Calculated properties

Crystal, Space group, System, Functional, Remark, Result, experimental value
Nb₂Sn₃SSe₉, P3m1, -, r²SCAN+rVV10, -, ρ 5.854 g/cm3; mean nearest-neighbour (NN) spacing 2.651 angstrom; a 3.690 angstrom; unit cell dimension c 30.90 angstrom; average nearest-neighbor distance at the 6-coordinate Nb site 2.641 angstrom, -
SnZn₄Sr, F4̄3m, -, GGA-PBEsol, -, ρ 6.492 g/cm3; mean nearest-neighbour (NN) spacing 2.920 angstrom; a 7.823 angstrom; average nearest-neighbor distance at the 6-coordinate Zn site 2.766 angstrom, -
NbRbS₃, Amm2, -, GGA-PBEsol, -, ρ 3.868 g/cm3; mean nearest-neighbour (NN) spacing 2.495 angstrom; a 4.662 angstrom; unit-cell parameter b 6.962 angstrom; unit cell dimension c 7.263 angstrom; average nearest-neighbor distance at the 11-coordinate Rb site 3.433 angstrom, -
Al3GaS4Te2, Cm, -, r2SCAN meta-GGA, -, ρ 3.439 g/cm3; mean nearest-neighbour (NN) spacing 2.323 angstrom; a 13.21 angstrom; unit-cell parameter b 3.840 angstrom; unit cell dimension c 11.34 angstrom; conventional-cell β 116.3 deg, -
LiSr₂O₂I, R3̄m, -, GGA-PBEsol, -, ρ 4.081 g/cm3; mean nearest-neighbour (NN) spacing 2.267 angstrom; a 3.964 angstrom; unit cell dimension c 30.60 angstrom; average nearest-neighbor distance at the 2-coordinate Li site 1.785 angstrom, -
Sn4NO, I41md, -, GGA-PBEsol, -, ρ 6.439 g/cm3; mean nearest-neighbour (NN) spacing 2.256 angstrom; a 9.188 angstrom; unit cell dimension c 6.169 angstrom; average nearest-neighbor distance at the 3-coordinate Sn site 2.491 angstrom, -
AlIn₂Mn₅, I4/mmm, -, GGA-PBEsol, -, ρ 7.978 g/cm3; mean nearest-neighbour (NN) spacing 2.578 angstrom; a 3.956 angstrom; unit cell dimension c 14.13 angstrom; average nearest-neighbor distance at the 12-coordinate In site 2.806 angstrom, -
Cd4Pd2GaAl, P-6m2, -, r2SCAN meta-GGA, -, ρ 8.518 g/cm3; mean nearest-neighbour (NN) spacing 2.715 angstrom; a 4.403 angstrom; unit cell dimension c 8.814 angstrom; average nearest-neighbor distance at the 11-coordinate Cd site 2.941 angstrom, -
Fe3Ni4Si, I4/mmm, -, GGA-PBEsol, -, ρ 8.352 g/cm3; mean nearest-neighbour (NN) spacing 2.464 angstrom; a 3.489 angstrom; unit cell dimension c 14.05 angstrom; average nearest-neighbor distance at the 14-coordinate Ni site 2.617 angstrom, -
Nb₂Ta₂SrO₁₁, Cm, -, HSE06 hybrid DFT, -, ρ 5.353 g/cm3; mean nearest-neighbour (NN) spacing 1.893 angstrom; a 9.747 angstrom; unit-cell parameter b 5.762 angstrom; unit cell dimension c 9.498 angstrom; conventional-cell β 109.3 deg, -
Bi2In2Sb2Se9, C2/m, -, r²SCAN+D3(BJ), -, ρ 6.500 g/cm3; mean nearest-neighbour (NN) spacing 2.762 angstrom; a 21.03 angstrom; unit-cell parameter b 4.020 angstrom; unit cell dimension c 9.920 angstrom; conventional-cell β 102.6 deg, -
PdOF₃, C2/m, -, rVV10, -, ρ 4.419 g/cm3; mean nearest-neighbour (NN) spacing 1.832 angstrom; a 10.81 angstrom; unit-cell parameter b 3.533 angstrom; unit cell dimension c 7.306 angstrom; conventional-cell β 104.8 deg, -
Mg4Zn2Se5Te, P3m1, -, r2SCAN meta-GGA, -, ρ 3.981 g/cm3; mean nearest-neighbour (NN) spacing 2.548 angstrom; a 4.185 angstrom; unit cell dimension c 20.64 angstrom; average nearest-neighbor distance at the 4-coordinate Mg site 2.590 angstrom, -
GaAuSTe, P3m1, -, r²SCAN+D3(BJ), -, ρ 6.944 g/cm3; mean nearest-neighbour (NN) spacing 2.476 angstrom; a 4.008 angstrom; unit cell dimension c 14.65 angstrom; average nearest-neighbor distance at the 4-coordinate Au site 2.489 angstrom, -
Al₄S₂Se₃Te, Pm, -, rev-vdW-DF2, -, ρ 3.934 g/cm3; mean nearest-neighbour (NN) spacing 2.393 angstrom; a 6.490 angstrom; unit-cell parameter b 3.674 angstrom; unit cell dimension c 9.503 angstrom; conventional-cell β 92.18 deg, -
copper zinc tin selenide (Cu₂ZnSnSe₄), Pmn2₁, -, r2SCAN meta-GGA, -, ρ 5.626 g/cm3; mean nearest-neighbour (NN) spacing 2.433 angstrom; a 8.018 angstrom; unit-cell parameter b 6.960 angstrom; unit cell dimension c 6.633 angstrom; average nearest-neighbor distance at the 4-coordinate Sn site 2.582 angstrom, "Cu2ZnSnSe4 (tetragonal, I-4): density = 5.689 g/cm³"
MgGeAl₂In₂O₈, Cm, -, r2SCAN meta-GGA, -, ρ 5.285 g/cm3; mean nearest-neighbour (NN) spacing 1.905 angstrom; a 9.799 angstrom; unit-cell parameter b 6.292 angstrom; unit cell dimension c 6.072 angstrom; conventional-cell β 121.4 deg, -
MnScSe₃, Pnma, -, r2SCAN meta-GGA, -, ρ 5.307 g/cm3; mean nearest-neighbour (NN) spacing 2.549 angstrom; a 6.952 angstrom; unit-cell parameter b 9.497 angstrom; unit cell dimension c 6.384 angstrom; average Se-site bond length (first coordination sphere) 2.655 angstrom, -
V2W2S7Te, P3m1, -, r²SCAN+D3(BJ), -, ρ 6.140 g/cm3; mean nearest-neighbour (NN) spacing 2.405 angstrom; a 3.211 angstrom; unit cell dimension c 24.88 angstrom; average V-site bond length (first coordination sphere) 2.345 angstrom, -
Rh₃ZrB, Pm3̄m, -, r2SCAN meta-GGA, -, ρ 9.824 g/cm3; mean nearest-neighbour (NN) spacing 2.225 angstrom; a 4.110 angstrom; average nearest-neighbor distance at the 12-coordinate Zr site 2.906 angstrom, a = 4.094 Å (polycrystal)
AlSbSe4, C2/m, -, rVV10, -, ρ 5.148 g/cm3; mean nearest-neighbour (NN) spacing 2.633 angstrom; a 11.95 angstrom; unit-cell parameter b 3.818 angstrom; unit cell dimension c 6.622 angstrom; conventional-cell β 97.07 deg, -
Cd₂Mg₂TeSe₃, Cm, -, HSE06 hybrid DFT, -, ρ 4.529 g/cm3; mean nearest-neighbour (NN) spacing 2.628 angstrom; a 12.30 angstrom; unit-cell parameter b 8.732 angstrom; unit cell dimension c 8.713 angstrom; conventional-cell β 90.01 deg, -
PbCdSSe, R3m, -, GGA-PBEsol, -, ρ 7.487 g/cm3; mean nearest-neighbour (NN) spacing 2.815 angstrom; a 4.076 angstrom; unit cell dimension c 19.92 angstrom; average nearest-neighbor distance at the 6-coordinate Cd site 2.784 angstrom, -
NbMo3C4, Fmm2, -, r2SCAN meta-GGA, -, ρ 8.367 g/cm3; mean nearest-neighbour (NN) spacing 2.182 angstrom; a 5.677 angstrom; unit-cell parameter b 5.900 angstrom; unit cell dimension c 10.16 angstrom; average nearest-neighbor distance at the 6-coordinate Mo site 2.206 angstrom, -
Fe₆O, P3̄1m, -, r2SCAN meta-GGA, -, ρ 7.204 g/cm3; mean nearest-neighbour (NN) spacing 1.989 angstrom; a 4.574 angstrom; unit cell dimension c 4.466 angstrom; average Fe-site bond length (first coordination sphere) 1.989 angstrom, -
Sb₂PTe₃, Cm, [001] axis strained uniaxially by +1%, r²SCAN+D3(BJ), "doubtful: the cells may differ in a second way, such as a distortion that only some of them made, so their differences needn't come from the stated change", ρ 6.032 g/cm3; mean nearest-neighbour (NN) spacing 2.777 angstrom; minimum distance from P to its nearest neighbors 2.528 angstrom; longest P–neighbour distance in the first coordination sphere 3.586 angstrom; mean transverse normal strain -0.520 %, -
pyrite-type TiO2, Pa-3, -, r2SCAN meta-GGA, -, ρ 4.605 g/cm3; mean nearest-neighbour (NN) spacing 1.987 angstrom; a 4.866 angstrom; average nearest-neighbor distance at the 6-coordinate Ti site 1.987 angstrom, "TiO2 (rutile, P42/mnm): density = 4.1 g/cm³ (powder)"
FeMo₃V₄, P4/mmm, -, r2SCAN meta-GGA, doubtful, ρ 8.132 g/cm3; mean nearest-neighbour (NN) spacing 2.621 angstrom; a 3.042 angstrom; unit cell dimension c 12.08 angstrom; average nearest-neighbor distance at the 8-coordinate Fe site 2.591 angstrom, -
MgAgAlTe3, Cm, -, HSE06 hybrid DFT, -, ρ 4.713 g/cm3; mean nearest-neighbour (NN) spacing 2.667 angstrom; a 14.85 angstrom; unit-cell parameter b 4.424 angstrom; unit cell dimension c 6.449 angstrom; conventional-cell β 115.7 deg, -
OsBi6O12, R-3, -, r2SCAN meta-GGA, -, ρ 9.456 g/cm3; mean nearest-neighbour (NN) spacing 2.095 angstrom; a 10.33 angstrom; unit cell dimension c 9.328 angstrom, -
AlWSe₄, Cmmm, -, r2SCAN meta-GGA, -, ρ 6.490 g/cm3; mean nearest-neighbour (NN) spacing 2.481 angstrom; a 8.351 angstrom; unit-cell parameter b 8.923 angstrom; unit cell dimension c 3.617 angstrom; average nearest-neighbor distance at the 3-coordinate Se site 2.527 angstrom, -
Rh₂MnY, Pmmm, -, GGA-PBEsol, -, ρ 8.885 g/cm3; mean nearest-neighbour (NN) spacing 2.772 angstrom; a 3.438 angstrom; unit-cell parameter b 4.348 angstrom; unit cell dimension c 4.371 angstrom; average nearest-neighbor distance at the 12-coordinate Y site 2.878 angstrom, -